Calculated properties

Al1 Nb6 Sn1 in #200
functional: r2SCAN, from the optical spectrum
Drude plasma frequency: 3.78 eV

Ge1 O4 Si1 in #113
functional: r²SCAN
density: 2.97 g/cm³
formation energy ΔEcp relative to the most competing phases: 66 meV per atom
cohesive energy Ec: 5.67 eV per atom

Au2 Ca1 Y1 in #225
functional: r²SCAN
width of the energy window where the principal components of Re ε differ in sign: 0.00 eV
chroma C*: 19
L*: 69
a* (redness/greenness): 18
colour coordinate b*: 7
minimum ħω_p over polarizations: 6.19 eV

Ca3Al2Si4 in P-3m1
functional: r²SCAN
magnetization M: 0.00 Bohr magnetons per atom

Ba1 F4 O2 U1 in #12
functional: HSE06
calculated direct band gap: 4.91 eV

Zr5NiSb3 in P63/mcm
functional: r²SCAN
V/N: 20.6 Å³ per atom

AcScO3 in R3m
functional: r2SCAN+rVV10
magnetization M: 0.00 Bohr magnetons per atom

natrolite (Na2Al2Si3O10·2H2O)
functional: r²SCAN
εs: 4.7
measured: static permittivity 5.5 (natrolite)

Ge1 Li1 Ru1 Ti1 in #216
functional: anisotropic Eliashberg theory in PBEsol
anisotropic Eliashberg Tc: 13.1 K

Cd2 P2 Yb1 in #164, temperature: 300
functional: Boltzmann equation in PET-OMat, on a structure that the potential relaxed and DFT didn't
ratio of coherences' conductivity κC to total lattice thermal conductivity at 300 K (Boltzmann equation, machine-learned force field): 5 %
four-phonon scattering rate normalized to the total rate for heat-carrying phonons at 300 K (BTE with MLP force constants): 22 %
κ-weighted median phonon MFP (MLIP, BTE, 300 K): 10.8 nm

Na1 Sb1 Te2 in #166
functional: the Wannier-Mott model (on r2SCAN's masses and permittivity)
Wannier-Mott exciton radius: 24.6 Å
exciton binding energy in the hydrogenic Wannier model: 0.023 eV

Pd3 Sc2 Te3 in #44
functional: r2SCAN+rVV10
frequency of the lowest-lying optical mode: 67 cm^-1
maximum zone-center phonon frequency with LO-TO splitting: 244 cm^-1

lead monoxide in #72
functional: r²SCAN
density: 8.95 g/cm³
formation energy ΔEcp relative to the most competing phases: 14 meV per atom
cohesive energy Ec: 4.06 eV per atom
measured: PbO (litharge, P4/nmm): density 9.2 g/cm³; PbO (phase not stated): cohesive energy 661.5 kJ/mol (298.15 K, atomisation enthalpy at 298 K)

Ba1 K3 Mg1 Si1 in #129
functional: r²SCAN
V/N: 52.1 Å³ per atom

Ga2 H2 Sb1 Sr1 in #1, non-spin-polarized
functional: r²SCAN
formation energy: -0.45 eV per atom

Au2 Cd1 Se4 in #81
functional: r2SCAN+rVV10
density: 7.53 g/cm³
formation energy ΔEcp relative to the most competing phases: 75 meV per atom
cohesive energy Ec: 3.01 eV per atom

barium monoaluminate in #82
functional: r²SCAN
V/N: 15.9 Å³ per atom
measured: BaAl2O4 (P6322): volume 14.82 Å³/atom (diffraction)

HfZrPdN in Cmcm
functional: r²SCAN
density: 10.65 g/cm³
formation energy ΔEcp relative to the most competing phases: 61 meV per atom
cohesive energy Ec: 6.52 eV per atom
Fermi-level density of states: 0.67 per eV per atom

Pb3I2Cl4 in R-3m
functional: r2SCAN+rVV10
magnetization M: 0.00 Bohr magnetons per atom

Be2 Pd3 Y1 in #191, element: Be
functional: a learned potential, harmonic, on a structure that the potential relaxed and DFT didn't
frequency of the softest zone-centre optic mode with a machine-learning interatomic potential (negative when imaginary): 71 cm^-1
ω_max(Γ) (MLIP, no LO-TO splitting): 569 cm^-1
phonon ω_min over cell-doubling q (ML potential, < 0 if imaginary): -45 cm^-1
most negative phonon frequency (MLIP, 0 if no imaginary modes): -45 cm^-1
highest phonon wavenumber calculated with a machine-learning force field: 605 cm^-1

beta-gallium oxide hydroxide
functional: r²SCAN
density: 5.41 g/cm³
formation energy ΔEcp relative to the most competing phases: 14 meV per atom
cohesive energy Ec: 4.42 eV per atom
measured: GaO(OH) (orthorhombic, Pnma): density 5.23 g/cm³ (298 K)

CaTa2N4 in Pnma
functional: r²SCAN
V/N: 11.9 Å³ per atom

Sr2La3N3H4 in I4/mmm
functional: r²SCAN
calculated Kane energy EP of the lowest direct interband transition: 1.30 eV

Cu1 Te6 Zr3 in #157
functional: r²SCAN
density: 6.36 g/cm³
formation energy ΔEcp relative to the most competing phases: 47 meV per atom
cohesive energy Ec: 4.37 eV per atom
Fermi-level density of states: 0.32 per eV per atom